formula & space group & case & theory & remark & result & experiment \\
\hline
RuCuAl2 & Fm-3m & - & r2SCAN+SOC & - & density of states within about 0.2 eV of the Fermi level 0.383 states/eV per atom; mean Fermi velocity 7.137 10⁵ m/s & - \\
Nb10Ge7 & P-31m & neutral Nb vacancy (site 1 of 3), 34-atom cell & DFT-HSE06 & - & density of states within about 0.4 eV of the Fermi level 0.393 states/eV per atom & - \\
MgZnSi2O6 & C2/c & - & DFT-PBEsol & - & volume 10.9 Å³ per atom & - \\
LaVNiP2 & I-4m2 & (100) surface, 5.7 Å film & r2SCAN+rVV10 & - & magnetic moment 0.38 μB per atom & - \\
Y4Rh3Pd & P4/mmm & neutral Rh vacancy (site 2 of 3), 32-atom cell & DFT-PBEsol & - & density of states within about 0.4 eV of the Fermi level 0.549 states/eV per atom & - \\
Cs$_2$GeCl$_5$Br (100) surface & I4mm & 14.7 Å thick layer & MS1 & - & calculated smallest direct gap 2.538 eV & - \\
V$_3$Te & Pm-3n & Te-site I (I$_\text{Te}$), substitution level 1/8 & DFT-PBEsol & - & substitution energy 1.75 eV & - \\
Mg4NiZn & Fmmm & Cd substituting for Mg (site 2 of 2), 1 in 16 & DFT-PBEsol & - & density of states within about 0.4 eV of the Fermi level 0.408 states/eV per atom & - \\
KZnSb (11-20) surface & P6$_3$/mmc & 9.0 Å thick layer & DFT-HSE06 & - & calculated band gap 1.77 eV & - \\
beta-magnesium pyrovanadate & - & O-site As (As$_\text{O}$) (site 2 of 7), 3.57% As substitution & LAK & - & net spin moment of the cell 3 μB; largest spin moment on one atom 1.000 μB & - \\
BeCdSe$_2$ (100) surface & Pmn2$_1$ & 9.7 Å thick layer & DFT-HSE06 & - & electron affinity 3.41 eV & - \\
orthorhombic magnesium silicon nitride & Pna2$_1$ & - & DFT-r2SCAN & - & lattice constant a 5.272 Å; lattice constant b 6.453 Å; lattice constant c 4.985 Å & a = 5.272, b = 6.473, c = 4.986 Å (300 K, time-of-flight neutron powder diffraction, on the paper's own axes) \\
Bi4As2Se3 & P-3m1 & Sn substituting for As, 1 in 8 & DFT (LDA) & doubtful: it includes the strain energy of another functional's geometry & substitution energy 0.85 eV & - \\
SrCaAuZn & Amm2 & - & DFT-PBEsol & without LO-TO splitting & highest zone-center phonon 167 cm⁻¹ & - \\
Cu$_2$AlBSe$_4$ & I-4 & - & r2SCAN+D3(BJ) & doubtful: it includes the strain energy of another functional's geometry & formation energy -0.44 eV per atom & - \\
Fe$_2$Co & P-3m1 & Co-site Ga (Ga$_\text{Co}$), substitution level 1/9 & DFT-r2SCAN & - & substitution energy 0.23 eV & - \\
Pt$_2$AgSe$_3$ & P-3m1 & - & DFT-PBEsol & - & elastic constant C44 20.28 GPa; Poisson's ratio (Hill average) 0.349; longitudinal speed of sound in a polycrystal 3.126 km/s; transverse speed of sound in a polycrystal 1.506 km/s; elastic Debye temperature 186.0 K & - \\
Ga$_2$GeO$_5$ & Pnnm & Ga-site B (B$_\text{Ga}$) (5-fold site), substitution level 1/8 & r2SCAN+D3(BJ)-ATM & - & substitution energy 0.78 eV & - \\
HfCoGe & Pnma & - & DFT-PBEsol & - & volume 14.7 Å³ per atom & - \\
HfPt$_8$ (100) surface & I4/mmm & 8.4 Å thick layer & DFT-r2SCAN & - & mean distance to the nearest neighbour 2.730 Å; distance between the film's outermost nuclei 7.013 Å; shortest distance between two atoms 2.716 Å & - \\
RbZnI$_3$ (001) surface & C2/m & 11.7 Å thick layer & DFT-HSE06 & - & calculated smallest direct gap 4.458 eV & - \\
AgCd$_2$AlSe$_4$ (100) surface & I-42m & 6.0 Å thick layer & HISS & - & calculated band gap 2.47 eV & - \\
RhAuIn4 & P4/mmm & (101) surface, 11.1 Å film & DFT-HSE06 & - & density of states within about 0.2 eV of the Fermi level 0.419 states/eV per atom & - \\
TiMoSe$_4$ & C2/m & 2D sheet, 2-layer & r2SCAN+D3(BJ) & - & cleavage energy 0.47 J/m² & - \\